Within HSE06 hybrid DFT, LiYCoH5 [P4/nmm, #129] is found to have a calculated smallest direct gap of 1.13 eV.
Within r²SCAN+rVV10, Li3Ti3Cl14 [P1, #1] is found to have a calculated smallest direct gap of 0.44 eV.
Within HSE06 hybrid DFT, Tl2ZrS3 [P2_1/m, #11] is found to have a calculated smallest direct gap of 1.42 eV.
Within r2SCAN meta-GGA, Ca2BeAs2 [Cmce, #64] is found to have a calculated smallest direct gap of 1.54 eV.
LiSiON [Pna2_1, #33] was studied in HSE06 hybrid DFT, where its calculated smallest direct gap equals 6.13 eV.
Within r²SCANh, Na2LiScO2(N3)2 [C2/m] is found to have a calculated smallest direct gap of 4.93 eV, a calculated density of 2.59 g/cm3 and an energy above the lowest-energy combination of other phases of 73 meV per atom.
Pm6O8(O2) [C2/m, #12] was studied in HSE06 hybrid DFT (remark: 4f levels left out), where its calculated smallest direct gap equals 5.10 eV.
Within HSE06 hybrid DFT, Na2S2O6 [P321, #150] is found to have a calculated smallest direct gap of 7.06 eV.
Within r²SCAN+rVV10, Ta2O3Cl4 [C2/m, #12] is found to have a calculated smallest direct gap of 2.75 eV.
Cs3IO(IO3)2 [P1, #1] was studied in HSE06 hybrid DFT, where its calculated smallest direct gap equals 3.47 eV.
LuAgOSe [Pmmn] was studied in r²SCAN+D4, where its calculated smallest direct gap equals 1.39 eV.
Ta2SeI6 [P-1, #2] was studied in HSE06 hybrid DFT, where its calculated smallest direct gap equals 1.28 eV.
Within HSE06 hybrid DFT, NaCuZrS3 [Cmcm, #63] is found to have a calculated smallest direct gap of 1.43 eV. In the lab, it shows a band gap of 1.4 eV (powder, diffuse reflectance).
Ca2ScSbO6 [C2/m, #12] was studied in r²SCANh, where its calculated smallest direct gap equals 5.40 eV and its calculated density equals 4.67 g/cm3.
BPO4 [C2221] was studied in HSE06 hybrid DFT, where its calculated smallest direct gap equals 8.91 eV, its calculated density equals 2.79 g/cm3 and its energy above the lowest-energy combination of other phases equals 18 meV per atom. In the lab, BPO4 (high-cristobalite type, I-4) shows a density of 2.76 g/cm³ (flotation).
Cs2BaF4 [Cmce, #64] was studied in r²SCAN+rVV10, where its calculated smallest direct gap equals 6.07 eV.